DFT results

In$_{3}$Ca (Pm$\bar{3}$m, cubic) / mTASK / DOS within ~0.2 eV of E$_{F}$: 0.361 states/eV per atom / Fermi-surface average of v$_{F}$: 11.61 10⁵ m/s
ordered AgAlS$_{0.5}$Te$_{0.5}$Se (C2, monoclinic), -1% biaxial strain parallel to (001) / mBEEF / calculated VBM–CBM gap: 2.03 eV
Zn$_{2}$Ag$_{2}$Y (I4/mmm, tetragonal), -1.2% biaxial strain parallel to (110) / DFT (PBEsol) / volume per atom: 18.4 Å3/atom
Ti2VCN2 (Cm) / DFT (r2SCAN) / DOS within ~0.2 eV of E$_{F}$: 0.482 states/eV per atom / spin polarisation in the vicinity of the Fermi level: 19.69 % / largest atomic spin magnetic moment: 0.674 Bohr magnetons
NbWC$_{2}$ (Amm2, orthorhombic) / DFT (PBEsol) / dimensionless electron–phonon coupling λ$_{el}$-ph: 0.647 / conduction-electron mean free path at room temperature: 3.525 nm
LuH$_{2}$O$_{2}$Cl (P2$_{1}$/m, monoclinic) / MACE-MPA-0 (machine-learned potential) / volume per atom: 11.4 Å3/atom; vs lab value: volume 11.46 Å³/atom (140 K, diffraction)
SrGeAs$_{2}$O$_{8}$ (C2/m, monoclinic) / DFT (PBEsol) / average electron effective mass: 0.44 m₀
SnHfMg$_{4}$O$_{8}$ (F$\bar{4}$3m, cubic) / MGGAC / calculated minimum direct band gap: 3.716 eV
Ag2Au2Sn (Cm) / DFT (PBEsol) / DOS within ~0.4 eV of E$_{F}$: 0.288 states/eV per atom / Hill-averaged shear modulus G$_{H}$: 24.47 GPa / polycrystalline Young's modulus (Hill): 68.73 GPa / max. Γ phonon freq. (computed cell): 139.0 cm-1 / excess enthalpy over a mechanical mixture of I4/m Ag$_{4}$Sn and I4/m Au$_{4}$Sn: -35.12 meV per atom / Hill-averaged Poisson ratio: 0.405
Al$_{3}$AsSb$_{2}$ (I$\bar{4}$m2, tetragonal), -3.6% biaxial strain parallel to (001) / TPSS / calculated minimum direct band gap: 1.031 eV
ordered In$_{0.6}$Ga$_{0.2}$Al$_{0.2}$P (R3m, rhombohedral) / GW (G₀W₀@r2SCAN) / calculated minimum direct band gap: 1.686 eV
ordered CsK$_{0.5}$Rb$_{0.5}$AgSb (Pm, monoclinic) / DFT (r2SCAN) / volume per atom: 39.6 Å3/atom
tetragonal BaO2 (I4/mmm), +1.5% uniaxial strain along [001] / MACE-MPA-0 (machine-learned potential) / strain energy: 1.329 meV per atom / uniaxial normal stress (compression negative): 1.544 GPa
CsKPbF6 (P3m1), -1% biaxial strain in the (0001) plane / DFT (r2SCAN) / calculated minimum direct band gap: 4.455 eV
GaIn$_{5}$AsPSb$_{4}$ (Cm, monoclinic), +0.5% [100] uniaxial strain / DFT (r2SCAN) / maximum first-shell bond length around antimony: 2.860 Å / average strain perpendicular to the loading direction: -0.164 %
Zn$_{2}$Co$_{3}$Hf (P4/mmm, tetragonal) / DFT (PBEsol) / formation energy per atom: -0.16 eV/atom
MgAl$_{2}$S$_{4}$ (magnesium thioaluminate) (P$\bar{4}$2m, tetragonal) / DFT (PBEsol) / formation energy per atom: -1.18 eV/atom
Zn$_{2}$PbBeS$_{4}$ (I$\bar{4}$2m, tetragonal) / hybrid DFT (HSE06) / calculated VBM–CBM gap: 1.73 eV
HfCo2Cu (P4/mmm) / BEEF-vdW / lowest ω$_{opt}$(Γ) (< 0 if imaginary): 138.5 cm-1
AlCdSiN$_{3}$ (P2$_{1}$, monoclinic) / DFT (r2SCAN) / average electron effective mass: 0.35 m₀
Au$_{2}$ScMg (P4/mmm, tetragonal) / DFT (r2SCAN) / volume per atom: 18.5 Å3/atom
TaSiGe (P4/nmm) / PET-OMAD-S (machine-learned potential) (remark: without LO-TO splitting) / top zone-centre optical mode: 434 cm-1
Sc2GeTe4 (C2/m) / revPBE0 / calculated minimum direct band gap: 1.794 eV
TiMo7 (P4/mmm), -3% biaxial strain in the (001) plane, other dimensions held / r2SCAN+rVV10 / DOS within ~0.2 eV of E$_{F}$: 0.456 states/eV per atom / strain energy: 57.73 meV per atom / average in-plane stress (tensile positive): -21.44 GPa
Zn2HfSnO6 (R3) / r2SCAN-L / average electron effective mass: 0.31 m₀
spinel dimagnesium silicate, -3.6% biaxial strain parallel to (001) / rigid-ion Morse (force field) / volume per atom: 9.3 Å3/atom; vs lab value: unstrained Mg2SiO4 (Fd-3m): volume 9.36 Å³/atom (diffraction)
ordered Mg$_{0.25}$Zn$_{0.75}$Te (Pmm2, orthorhombic) / DFT (PBEsol) / volume per atom: 29.2 Å3/atom
Mg$_{3}$BeS$_{4}$ (I$\bar{4}$2m, tetragonal) / TASK / calculated minimum direct band gap: 5.101 eV
HgSnSrO$_{2}$Br$_{2}$ (Cm, monoclinic), in the SrSnHgO$_{2}$Cl$_{2}$ lattice / hybrid DFT (HSE06) / calculated minimum direct band gap: 3.166 eV
Zn$_{3}$HgCd$_{2}$S$_{6}$ (P3m1, trigonal) / PET-MAD-S 1.6+D3(BJ) (machine-learned potential) / second-order elastic constant C$_{44}$: 16.82 GPa / Hill-averaged Poisson ratio: 0.360 / longitudinal acoustic velocity (polycrystalline average): 4.307 km s⁻¹ / transverse sound velocity v$_{t}$ of the polycrystalline aggregate: 2.014 km s⁻¹ / Debye temperature Θ$_{D}$ from the average sound velocity: 240.5 K
ordered Ta$_{0.5}$Nb$_{0.5}$As$_{0.5}$Sb$_{0.5}$ (Pc, monoclinic) / r2SCAN+SOC / volume per atom: 19.4 Å3/atom
GaPbTlCl$_{6}$ (P3, trigonal) / DFT (r2SCAN) / average electron effective mass: 0.80 m₀